DFT (PBEsol) predicts that RbScRu₂O₆ (#121) has an average volume per atom of 11.5 Å³ per atom.
DFT (PBE) gives gallium niobate (#65) (+1.5% equibiaxial strain in (001)) an average volume per atom of 11.5 Å³ per atom. Experiment gives unstrained GaNbO4 (C2) a volume of 12.59 Å³/atom (diffraction).
DFT (PBEsol) gives TiSi₆C₇ (#160) (+0.75% equibiaxial strain in (0001)) an average volume per atom of 10.8 Å³ per atom.
PET-OMat-S+D3(BJ) (machine-learned potential) predicts that Cs₂PbGeBr₆ (#225) has an average volume per atom of 37.6 Å³ per atom.